Simulation summary

According to evGW@r2SCAN, MgC<sub>2</sub> (P4<sub>2</sub>/mnm) ((110) biaxial strain, ε<sub>∥</sub> = +1.5%, ε<sub>⊥</sub> = 0) has a theoretical smallest direct gap of 5.727 eV.

At the BEEF-vdW level, MoRh<sub>4</sub>Cu (I422) shows a formation energy per atom of 0.16 eV per atom.

At the rev-vdW-DF2 level, 3R-MoS<sub>2</sub> (R3m) (shear strain of +4.5% between the [11-20] and [0001] directions) (remark: doubtful) shows an electron effective mass m* of 0.65 m₀. In the lab, MoS2 (P63/mmc) shows an electron mass of 0.85 m_e (approximate, electron-doped surface layer, density of order 1e13 cm-2, ARPES).

According to PET-MAD-S 1.6 (machine-learned potential), LaPdAs (P-6m2) has a B<sub>0</sub> of 84 GPa.

According to PET-OMAD-S (machine-learned potential), Cd<sub>4</sub>HgS<sub>4</sub>Te (Imm2) has a formation energy per atom of -0.47 eV per atom.

At the PBEsol+DMFT level, PdPbI<sub>6</sub> (R-3m) ((0001) biaxial strain, ε = -0.75%) shows a theoretical energy gap of 0.00 eV.

According to LAK, Mn5FeC2 (Pmn21) has a DOS near E<sub>F</sub> (about ±0.4 eV) of 1.098 states/eV per atom.

According to GGA-PBEsol, TaNb2MoCo8 (P3m1) (at 5 GPa) has an average volume per atom of 11.9 Å³/atom.

According to r²SCAN, FeGe2 (I4/mcm) has a reflectance at 589 nm of 54.26 %, a n at 589 nm of 3.897, an extinction coefficient κ (λ = 589 nm) of 3.178, a n at 193 nm of 1.281 and an extinction coefficient κ (λ = 193 nm) of 3.020.

At the PET-OMAD-S (machine-learned potential) level, InB<sub>6</sub>N<sub>4</sub>As<sub>3</sub> (Imm2) ((010) biaxial strain, ε = -1.6%) shows an average volume per atom of 9.9 Å³/atom.

At the r²SCAN level, SrCaMg<sub>2</sub>Zn<sub>2</sub>Ge<sub>4</sub> (C222) ([001] axis strained uniaxially by +1%) (remark: doubtful) shows a DOS near E<sub>F</sub> (about ±0.2 eV) of 0.243 states/eV per atom.

According to r²SCAN, In<sub>2</sub>Ga<sub>2</sub>Te<sub>3</sub>S (Cmmm) has a D<sub>calc</sub> of 5.548 g cm⁻³, an average distance from each atom to its closest neighbor of 2.729 angstrom, a cell parameter a of 6.627 angstrom, a cell length b of 12.00 angstrom and a unit cell dimension c of 11.80 angstrom.

According to GAM, ScInO<sub>3</sub> (P2/m) has a theoretical smallest direct gap of 1.350 eV.

At the PBEsol+SOC level, Fe2AuPdNi4 (P4/mmm) shows a total magnetic moment per atom of 1.11 μ_B/atom.

At the r²SCAN level, Ni4In3Sn2Sb (P3m1) shows a formation energy per atom of -0.17 eV per atom.

According to MS0, CeFeGa<sub>2</sub> (Cmcm) (remark: doubtful: it relaxed to a cell whose proportions differ from the given one's by over 8%) has a formation energy per atom of -0.31 eV per atom.

According to PET-OMat-S (machine-learned potential), Lu3SnC (Pm-3m) has a longitudinal sound velocity v<sub>l</sub> (polycrystalline) of 4.215 km s⁻¹, a S-wave velocity of the polycrystalline material of 2.591 km s⁻¹ and an elastic Debye temperature θ<sub>D</sub> of 306.2 K.

According to WC, Na<sub>2</sub>ScSbS<sub>4</sub> (P2/m) has a theoretical smallest direct gap of 1.469 eV.

At the LDA level, V6RhPd (Pm-3) shows a DOS near E<sub>F</sub> (about ±0.2 eV) of 1.179 states/eV per atom.

According to HSE, CsNa<sub>2</sub>TaSe<sub>3</sub>O (Cm) (under 3 GPa) has an average volume per atom of 25.9 Å³/atom.

According to PET-OMat-S (machine-learned potential), Pb<sub>2</sub>CdNSb (P4/mmm) (remark: without LO-TO splitting) has a highest-frequency Γ mode without LO–TO splitting of 487 cm⁻¹.

According to HSE, TiAlRu (Pmma) has a theoretical energy gap of 0.00 eV.

According to r²SCAN, Ba<sub>3</sub>SiO (Imma) has a cell parameter a of 7.559 angstrom, a cell length b of 10.77 angstrom, a unit cell dimension c of 7.570 angstrom, a D<sub>calc</sub> of 4.915 g cm⁻³ and an average distance from each atom to its closest neighbor of 2.832 angstrom.

According to r²SCAN, VSn (P6/mmm) ((10-10) biaxial strain, ε = -2%) has a unit cell dimension c of 4.530 angstrom, a D<sub>calc</sub> of 7.334 g cm⁻³, an average distance from each atom to its closest neighbor of 2.694 angstrom, a shortest V–X distance (X in the first shell) of 2.665 angstrom, a longest V–neighbour distance in the first coordination sphere of 2.756 angstrom and an ε<sub>⊥</sub> (normal to the (10-10) plane) of 1.303 %.

At the PBEsol+D3 level, Ag<sub>4</sub>SiGeS<sub>6</sub> (P1) ([100] axis strained uniaxially by +2%) shows a theoretical energy gap of 0.80 eV.

According to PET-MAD-S 1.6 (machine-learned potential), Pd<sub>2</sub>AuSn (Pmmm) has a formation energy per atom of -0.34 eV per atom.

According to r²SCAN, Fe<sub>14</sub>AlSn (Cmmm) ((010) biaxial strain, ε = -1%) (remark: doubtful) has an average volume per atom of 12.3 Å³/atom.

At the SevenNet-0 (machine-learned potential) level, Sc<sub>5</sub>Bi<sub>4</sub>S (I4/mmm) (remark: without LO-TO splitting) shows a highest-frequency Γ mode without LO–TO splitting of 339 cm⁻¹.

According to GGA-PBEsol, YPd<sub>2</sub>Ge<sub>2</sub> (I4/mmm) has an average volume per atom of 17.8 Å³/atom.

According to r²SCAN, B20 MnSi (P213) (+0.5% uniaxial strain along [001]) has a theoretical energy gap of 0.00 eV. Measurements on unstrained MnSi (P213) find a band gap of 0 eV (a metal, no gap).

According to GGA-PBEsol, Sr<sub>2</sub>La<sub>2</sub>NiW<sub>2</sub>O<sub>12</sub> (R-3m) (under 20 GPa) has a highest spin moment of any atom of 1.474 μB. When Sr2La2NiW2O12 (R-3) at ambient pressure is measured, the ordered moment is 1.84 μB (for Ni, 1.7 K, neutron powder diffraction).

At the r²SCAN level, TiFe5B2 (Immm) (remark: doubtful) shows a D<sub>calc</sub> of 6.767 g cm⁻³, an average distance from each atom to its closest neighbor of 2.194 angstrom, a cell parameter a of 3.126 angstrom, a cell length b of 6.556 angstrom, a unit cell dimension c of 8.350 angstrom and a Ti-site bond length averaged over the 20 nearest neighbours of 2.918 angstrom.